Calculated properties

Within r²SCAN+D3(BJ), Nb3 Pt1 Ta1 (Cmmm) is found to have a computed band gap of 0.00 eV.
ordered RbTa0.75Nb0.25O3 (Im-3m) was studied in DFT (PBEsol) (remark: doubtful), where its hole mass (harmonic mean over directions) equals 1.417 m_e.
Within r2SCAN meta-GGA, ordered Rb0.75K0.25I (Cmmm) (-3% biaxial strain in (001), no Poisson relaxation) is found to have an energy relative to the unstrained cell of 7.971 meV/atom and a mean in-plane stress, positive in tension of -0.941 GPa.
Au1 Ti3 (P4/mmm) (ε_biax = +2% in the (001) plane) was studied in r2SCAN meta-GGA, where its volume equals 17.1 Å³ per atom. Measurements on unstrained Au1 Ti3 (Pm-3m) find a volume of 17.83 Å³/atom (diffraction).
Ag1 Pt5 Ta2 (P4/mmm) was studied in DFT (PBEsol), where its density of states within about 0.2 eV of the Fermi level equals 0.402 states/eV per atom, its shear modulus (Hill average) equals 111.9 GPa, its Young's modulus (Hill average) equals 295.5 GPa, its elastic constant C11 equals 363.6 GPa, its elastic constant C12 equals 239.7 GPa and its elastic constant C13 equals 214.7 GPa.
Within r²SCAN50, Ag3 K1 Se2 (P-3m1) is found to have a computed smallest direct gap of 5.148 eV.
La3P2S (P-3m1) was studied in DFT (PBEsol), where its bulk modulus equals 81 GPa.
Within r2SCAN meta-GGA, As1 O4 Sb1 (I41md) (fixed RuAsO4 cell) is found to have a lowest optical phonon at the zone centre (negative if imaginary) of -191.2 cm⁻¹.
Within r2SCAN meta-GGA, La2Se3S (Imm2) is found to have a mean electronic relative permittivity of 6.287 and a long-wavelength refractive index (mean over directions) of 2.507.
Fr2RbBiH3F3 (Fmm2) was studied in HSE06 hybrid DFT, where its highest zone-centre vibration of the computed cell equals 1378 cm⁻¹.
Within Hartree-Fock+SOC, BaCa2O3 (Immm) is found to have a lowest optical phonon at the zone centre (negative if imaginary) of -30.83 cm⁻¹.
Within HSE06 hybrid DFT, Na3In3Se4S2 (C2/m) is found to have a computed band gap of 2.23 eV.
Within DFT-LDA, Mg1 Pb4 S5 (R-3m) is found to have a computed band gap of 0.17 eV.
Mg2 Si1 (P-62m) was studied in PET-MAD-S 1.6 (machine-learned potential), where its energy of formation equals -0.12 eV per atom. Experiment gives Mg2 Si1 (cubic, Fm-3m) a formation enthalpy of -63.59 kJ/mol.
Within PET-OMat-S (machine-learned potential), O1 Sn2 Zr6 (Fm-3m) is found to have a volume of 20.2 Å³ per atom.
SeO2 (C2/c) was studied in r²SCAN+D3(BJ) (remark: doubtful: it relaxed to a cell whose proportions differ from the given one's by over 8%), where its lowest optical phonon at the zone centre (negative if imaginary) equals 113.1 cm⁻¹.